First-principles data

[LDA] YLuPdZnO₆ in R3 (remark: doubtful: it includes the strain energy of another functional's geometry): energy of mixing from Y2PdZnO6 and Lu2PdZnO6 in the R-3 structure = 0.910 meV/atom
[r2SCAN] CdMg₄STe₄ in Imm2: highest zone-centre vibration of the computed cell = 339.8 cm⁻¹
[evGW0@r2SCAN] Mg₃Ga₂O₆ in R3m, -2.4% biaxial strain in the (0001) plane: calculated smallest direct gap = 5.304 eV
[PBEsol] Zr₃C₂As in P6₃/mmc: resistivity at 300 K = 40 μΩ cm
[LDA] Sr₄GeSn in R-3m: lowest optical phonon at the zone centre (negative if imaginary) = 62.40 cm⁻¹
[DSH] CdBiO₂I in I4mm: calculated smallest direct gap = 3.023 eV, median energy of the optical transitions = 6.585 eV [experimental value: CdBiO2I (alloy, I4/mmm): band gap = 2.52 eV (nanostructure, optical absorption edge)]
[HSE06] AsNO in Cc, on the lattice of PNO: mean distance to the nearest neighbour = 1.714 Å, mean distance from the As site to its 4 nearest neighbours = 1.723 Å
[vdW-DF-cx] InCl₂Br in Cm: energy of formation = -1.3 eV per atom
[PBEsol] WMoNiAl in F-43m: volume = 14 Å³ per atom
[r2SCAN] double perovskite MgLa₂GeO₆: energy of formation = -3.2 eV per atom
[HSE06] CsO₄I in I4₁/amd (remark: doubtful: two programs disagree under PBEsol): calculated band gap = 4.7 eV
[r2SCAN+SOC] WPt₂Cu in P4/mmm, -0.75% biaxial strain in the (100) plane: calculated band gap = 0.0 eV
[MACE-MPA-0 (machine-learned potential)] Pt₃Zn₅ in Cmmm: energy of formation = -0.5 eV per atom
[PBEsol] Sn₅GeS₂Se₂Te₂ in Cm: highest zone-centre vibration of the computed cell = 201.9 cm⁻¹
[rVV10] SiS₂ in Ibam, at 6 GPa: lowest optical phonon at the zone centre (negative if imaginary) = 142.4 cm⁻¹
[PBEsol] MgSe in R3m, +1% uniaxial strain along [1-100]: volume = 26 Å³ per atom
[HSEsol] ScY3Ag2 in P4/mmm, on the lattice of LaY3Ag2: density of states within about 0.2 eV of the Fermi level = 0.994 states/eV per atom
[BLYP] Bi₂CrAlO₆ in R3: largest spin moment on one atom = 2.732 μB
[PET-OMat-S+D3(BJ) (machine-learned potential)] MgCdSeS in Pc: shear modulus (Hill average) = 15.03 GPa, Young's modulus (Hill average) = 40.54 GPa, highest zone-centre vibration of the computed cell = 343.8 cm⁻¹, energy of mixing from MgCdSe2 and MgCdS2 in the Pc structure = 24.58 meV/atom, Poisson's ratio (Hill average) = 0.348, longitudinal speed of sound in a polycrystal = 3.913 km/s
[r2SCAN] CdGa4P4Se in R3m, +1% uniaxial strain along [0001]: calculated band gap = 1.6 eV
[HSE06] CsAlC₂S₅O in P1: energy of formation = -0.5 eV per atom
[r2SCAN+D3(BJ)-ATM] BaSrLa₄Zn₂O₁₀ in I422: static permittivity = 42
[PET-OMat-S (machine-learned potential)] ZrTi5Zn2In4 in I4mm: volume = 19 Å³ per atom
[r2SCAN] Cu3AsSe4 in I-42m: lattice constant a = 5.566 Å, lattice constant c = 11.05 Å, density = 5.638 g/cm³, mean distance to the nearest neighbour = 2.392 Å, mean distance from Cu to its 4 nearest neighbours = 2.388 Å [experimental value: a = 5.57, c = 10.957 Å (298 K), density = 5.74 g/cm³ (298 K, pycnometric)]
[N12] Pt2Te3S in P-3m1 (remark: doubtful: it includes the strain energy of another functional's geometry): energy of mixing from PtS2 and PtTe2 in the P-3m1 structure = 52.95 meV/atom
[r2SCAN] MgInGaTe2S2 in P1: volume = 29 Å³ per atom
[r2SCAN+D3(BJ)-ATM] ZnSeF in C2, +2.4% biaxial strain in the (001) plane: volume = 21 Å³ per atom
[r2SCAN] Mg2Sc2Cu3 in R-3m: density = 4.410 g/cm³, mean distance to the nearest neighbour = 2.619 Å, lattice constant a = 4.582 Å, lattice constant c = 20.45 Å, mean distance from the Cu site to its first shell of neighbours = 2.863 Å
[vdW-DF2] Ru₃CN₂ in Amm2, on the lattice of Ta3CN2: calculated band gap = 0.0 eV
[HSE06] Cd₃IrAu₂ in P4/mmm: volume = 18 Å³ per atom
[r2SCAN] Mg₃Rh₂Ir in Cmmm: resistivity at 300 K = 6 μΩ cm
[PBEsol] tetragonal KN₃: lowest optical phonon at the zone centre (negative if imaginary) = 93.17 cm⁻¹, mean electronic relative permittivity = 2.602, long-wavelength refractive index (mean over directions) = 1.613, birefringence (extraordinary less ordinary index) = -0.238 [experimental value: electronic permittivity = 2.3, size of the birefringence = 0.14 (at 589 nm, approximate value)]